DFT results

Formula & Symmetry & Case & Method & Remark & Result & expt. \\
\hline
BaSiF6 & Fm-3m & - & DFT-LDA & without LO-TO splitting & maximum zone-center phonon frequency (no LO-TO splitting) 715 cm^-1 & - \\
Zn2Ge2P3As & C2, no. 5 & - & N12-SX & - & calculated min. direct gap 2.175 eV & - \\
CaMgAgY & F-43m & +3.6% uniaxial strain along [110] & PET-OMat-S (machine-learned potential) & - & V/N 26.8 Å³ per atom & - \\
Ag2CdSiSe4 & I-42m, no. 121 & - & DFT-LDA & - & softest optical mode frequency at q = 0 (negative if unstable) 11.86 cm^-1 & - \\
Sb3AlN3P & P3m1, no. 156 & lattice parameters set to In3AlN3P values & vdW-DF-cx & - & DOS near EF (about ±0.2 eV) 0.346 states/eV per atom & - \\
delafossite LaCuO2 & R-3m & - & r2SCAN meta-GGA & without LO-TO splitting & maximum zone-center phonon frequency (no LO-TO splitting) 650 cm^-1 & highest zone-centre phonon 652 cm⁻¹ (3-layer polytype, powder, Raman) \\
ZnHfO3 & R3c & on the lattice of ZnGeO3 & HSE06 hybrid DFT & - & calculated min. direct gap 6.106 eV & - \\
HgZnTe2 & I-42d, no. 122 & - & DFT-LDA & doubtful: it includes the strain energy of another functional's geometry & formation energy -0.26 eV atom⁻¹ & - \\
Ti2SSe2Te & P3m1 & - & r2SCAN+rVV10 & - & DOS near EF (about ±0.2 eV) 0.325 states/eV per atom & - \\
Lu2WMo & P4mm & on the lattice of Sc2WMo & HSE06 hybrid DFT & - & calculated Eg 0.00 eV & - \\
strontium hexafluorogermanate & Fm-3m, no. 225 & - & r2SCAN meta-GGA & without LO-TO splitting & maximum zone-center phonon frequency (no LO-TO splitting) 661 cm^-1 & - \\
InAg2Sb & Pmmm, no. 47 & - & HSE06 hybrid DFT & doubtful & ⟨vF⟩ 9.729 10⁵ m/s & - \\